Computed values

| crystal | symmetry | case | measured | functional | remark | result |
|---|---|---|---|---|---|---|
| HfMoN<sub>2</sub> | P-6m2 | - | - | r²SCAN+rVV10 | - | D(E) averaged from about 0.2 eV below to about 0.2 eV above E<sub>F</sub> 0.560 states/eV per atom; average band velocity magnitude at E<sub>F</sub> 2.818 10⁵ m/s |
| Ti<sub>2</sub>CGe | P6<sub>3</sub>/mmc | with the lattice vectors of Ti<sub>2</sub>CSn | - | SCAN | - | D(E) averaged from about 0.2 eV below to about 0.2 eV above E<sub>F</sub> 0.473 states/eV per atom |
| Mo<sub>3</sub>Ru<sub>6</sub>Ni | P3m1 | - | - | GGA-PBEsol | - | D(E) averaged from about 0.2 eV below to about 0.2 eV above E<sub>F</sub> 1.066 states/eV per atom |
| Ru<sub>2</sub>Si | P6<sub>3</sub>/mmc | at 3 gigapascals | - | DFT-LDA | - | D(E) averaged from about 0.2 eV below to about 0.2 eV above E<sub>F</sub> 1.381 states/eV per atom; largest local magnetic moment (spin contribution) 0.000 μB |
| ScAuGe | P6<sub>3</sub>mc | +1% (11-20) biaxial strain | - | PBEsol+SOC | doubtful: the average over energy may be far from the value at the Fermi level itself, and can even change the other way | D(E) averaged from about 0.2 eV below to about 0.2 eV above E<sub>F</sub> 0.334 states/eV per atom |
| Sn₄SSeTe₂ | #6 | at the lattice parameters of Ge₄SSeTe₂ | - | rev-vdW-DF2 | doubtful | D(E) averaged from about 0.2 eV below to about 0.2 eV above E<sub>F</sub> 0.065 states/eV per atom |
| TiMoSe<sub>4</sub> | P-6m2 | -1.5% uniaxial deformation along [0001] | - | DFT-LDA | - | D(E) averaged from about 0.2 eV below to about 0.2 eV above E<sub>F</sub> 0.240 states/eV per atom |
| TaW | Cmmm | +2% uniaxial deformation along [010] | - | GGA-PBEsol | - | D(E) averaged from about 0.2 eV below to about 0.2 eV above E<sub>F</sub> 0.734 states/eV per atom; average band velocity magnitude at E<sub>F</sub> 6.511 10⁵ m/s |
| ordered As<sub>2</sub>S<sub>1.5</sub>Te<sub>1.5</sub> | Immm | with the lattice vectors of Sb<sub>4</sub>S<sub>3</sub>Te<sub>3</sub> | - | DFT-LDA | doubtful: a control may not isolate what it is meant to, or may not be quite as described | D(E) averaged from about 0.2 eV below to about 0.2 eV above E<sub>F</sub> 0.557 states/eV per atom |
| WNb<sub>2</sub> | P-3m1 | - | - | r2SCAN meta-GGA | - | D(E) averaged from about 0.2 eV below to about 0.2 eV above E<sub>F</sub> 0.916 states/eV per atom |
| AuCu3-type ScGa<sub>3</sub> | - | - | - | DFT-LDA | - | D(E) averaged from about 0.2 eV below to about 0.2 eV above E<sub>F</sub> 0.421 states/eV per atom |
| TaMoN | P4/nmm | - | - | DFT-LDA | - | D(E) averaged from about 0.2 eV below to about 0.2 eV above E<sub>F</sub> 0.264 states/eV per atom |
| Pb<sub>2</sub>NI | R-3m | - | - | LAK | - | D(E) averaged from about 0.2 eV below to about 0.2 eV above E<sub>F</sub> 0.072 states/eV per atom |
| Pt<sub>2</sub>Hg<sub>3</sub>Sn | R3m | with the lattice vectors of Pt<sub>2</sub>In<sub>3</sub>Sn | - | GGA-PBE | - | D(E) averaged from about 0.2 eV below to about 0.2 eV above E<sub>F</sub> 0.452 states/eV per atom |
| VWS₂Se₂ | No. 156 | at the lattice parameters of WMoS₂Se₂ | - | PBE+D3(BJ) | - | D(E) averaged from about 0.2 eV below to about 0.2 eV above E<sub>F</sub> 0.269 states/eV per atom; spin polarization near E<sub>F</sub> -35.32 %; largest local magnetic moment (spin contribution) 0.738 μB |
| Ni<sub>3</sub>In<sub>3</sub>Sn<sub>2</sub> | Pm | with the lattice vectors of Ni<sub>3</sub>Ag<sub>3</sub>Sn<sub>2</sub> | - | r2SCAN meta-GGA | - | D(E) averaged from about 0.2 eV below to about 0.2 eV above E<sub>F</sub> 0.428 states/eV per atom |
| ordered W<sub>0.5</sub>Mo<sub>0.5</sub>Si<sub>2</sub> | C2/m | +2.25% (001) biaxial strain, out-of-plane dimension fixed | - | DFT-LDA | - | D(E) averaged from about 0.2 eV below to about 0.2 eV above E<sub>F</sub> 0.118 states/eV per atom |
| SnSSe | - | free-standing 2D crystal, with the lattice vectors of WSSe | - | r2SCAN meta-GGA | - | D(E) averaged from about 0.2 eV below to about 0.2 eV above E<sub>F</sub> 0.597 states/eV per atom |
| ordered NiGe<sub>0.25</sub>Si<sub>0.75</sub> | Pm | - | - | r²SCAN+rVV10 | - | D(E) averaged from about 0.2 eV below to about 0.2 eV above E<sub>F</sub> 0.247 states/eV per atom |
| TiTaAlC | P-3m1 | -1.5% biaxial strain in the (0001) plane | - | r2SCAN meta-GGA | - | D(E) averaged from about 0.2 eV below to about 0.2 eV above E<sub>F</sub> 0.256 states/eV per atom |
| MnFePt<sub>6</sub> | P4/mmm | +0.8% (100) biaxial strain | - | GGA-PBEsol | - | D(E) averaged from about 0.2 eV below to about 0.2 eV above E<sub>F</sub> 0.846 states/eV per atom; spin polarization near E<sub>F</sub> 0.11 %; largest local magnetic moment (spin contribution) 3.750 μB; strain energy 1.785 meV/atom; mean in-plane stress (negative in compression) 2.466 GPa |
| ordered VSe<sub>0.5</sub>S<sub>0.5</sub> | P-6m2 | - | - | PBEsol+SOC | - | D(E) averaged from about 0.2 eV below to about 0.2 eV above E<sub>F</sub> 0.855 states/eV per atom; average band velocity magnitude at E<sub>F</sub> 3.069 10⁵ m/s |
| TaNb<sub>2</sub>C<sub>3</sub> | Immm | - | - | optB88-vdW | - | D(E) averaged from about 0.2 eV below to about 0.2 eV above E<sub>F</sub> 0.337 states/eV per atom |
| SnSi4C3Ge2 | R3m | at 3 GPa | - | GGA-PBEsol | - | D(E) averaged from about 0.2 eV below to about 0.2 eV above E<sub>F</sub> 0.169 states/eV per atom |
| ordered Ta<sub>0.75</sub>Nb<sub>0.25</sub>Ir | I4/mmm | - | - | PBE+SOC | - | D(E) averaged from about 0.2 eV below to about 0.2 eV above E<sub>F</sub> 0.824 states/eV per atom |
| TaMo<sub>2</sub>GeSi<sub>5</sub> | Cm | - | - | revTPSS | - | D(E) averaged from about 0.2 eV below to about 0.2 eV above E<sub>F</sub> 0.303 states/eV per atom |
| BiNbSe<sub>4</sub> | P-6m2 | - | - | PBE+D3(BJ) | - | D(E) averaged from about 0.2 eV below to about 0.2 eV above E<sub>F</sub> 0.851 states/eV per atom |
| TaWS<sub>3</sub>Te | P3m1 | - | - | DFT-LDA | - | D(E) averaged from about 0.2 eV below to about 0.2 eV above E<sub>F</sub> 0.429 states/eV per atom |
| WSi2 | Fm-3m | - | - | PBEsol+SOC | - | D(E) averaged from about 0.2 eV below to about 0.2 eV above E<sub>F</sub> 0.684 states/eV per atom; average band velocity magnitude at E<sub>F</sub> 4.868 10⁵ m/s |
| SmPd2Ga2 | I4/mmm | -2.4% uniaxial strain along [100] | - | GGA-PBE | - | D(E) averaged from about 0.2 eV below to about 0.2 eV above E<sub>F</sub> 1.958 states/eV per atom; spin polarization near E<sub>F</sub> 69.98 %; largest local magnetic moment (spin contribution) 5.452 μB; strain energy 0.934 meV/atom; uniaxial stress σ (positive in tension) -0.613 GPa |
| NiCu2Al | P2/m | -1% biaxial strain in the (001) plane | - | DFT-LDA | - | D(E) averaged from about 0.2 eV below to about 0.2 eV above E<sub>F</sub> 0.439 states/eV per atom; average band velocity magnitude at E<sub>F</sub> 5.510 10⁵ m/s |
| B20 MnSi | P2<sub>1</sub>3 | - | ordered moment 0.4 μB (cubic B20, for Mn, 0 K) | AM05 | - | D(E) averaged from about 0.2 eV below to about 0.2 eV above E<sub>F</sub> 0.751 states/eV per atom; spin polarization near E<sub>F</sub> -32.65 %; largest local magnetic moment (spin contribution) 0.883 μB |